Simulation summary

compound; symmetry; case; functional; mean atomic volume [Å3/atom]; experiment
BBr3; P63/m; at 1 GPa; PET-OMAD-S+D3(BJ) (machine-learned potential); 25; BBr3 (P63/m) at ambient pressure: volume 30.65 Å³/atom (diffraction)
CdSe; P42/mnm; -; bond-order (force field); 29; CdSe (P63mc): volume 28.05 Å³/atom (diffraction)
GaAl2N3; Immm; at 4 GPa; GGA-PBEsol; 9; -
FePt2Ni; P4/mmm; uniaxially strained by -1.5% along [001]; HSEsol; 13; -
Au4Zn; I4/mmm; -; PET-OMat-S (machine-learned potential); 17; -
Mg3TaIr4; P4/mmm; -; LAK; 15; -
Pb2Cd2S3Te; Cm; -; HSE; 26; -
SrCaSb; I4/mmm; at 2 GPa; BEEF-vdW; 33; -
Cu2InAuSn2; P-4m2; -; BLYP; 23; -
Hf2Ti2CN3; P-3m1; -; OFR2; 11; -
Zr3VC4; Cmmm; -; HSE; 12; -
Ca3SbIBr2; P4/mmm; -; SevenNet-0 (machine-learned potential); 35; -
PbSi3; P-6m2; -; HSE; 24; -
Ga3AlAs2Sb2; R3m; uniaxially strained by +2% along [1-100]; GAM; 28; -
cubic V3Si; -; uniaxially strained by -1% along [110]; r2SCAN+D3(BJ)-ATM; 13; unstrained V3Si (Pm-3n): volume 13.15 Å³/atom (diffraction)
RuWCN; Amm2; -; HSE; 10; -
Cs3Au2I; Immm; -2% uniaxial strain along [001]; r2SCAN+SOC; 52; -
Al4P3As; I-42m; uniaxially strained by -1.2% along [001]; r²SCAN; 21; -
Na2CdGeTe2Se2; C2; -; GGA-PBEsol; 28; -
HfTi4S3Se7; P3m1; -; r2SCAN+D3(BJ); 22; -
MoSi2-type Au2Al; I4/mmm; ε_biax = +1% in the (001) plane; HSE12; 17; -
KBaHf2O6; Fm-3m; -; HSE; 14; -
CaZrTiPt2; I-4m2; -; PET-OMAD-S (machine-learned potential); 21; -
La3As2S; Immm; -; SevenNet-0 (machine-learned potential); 28; -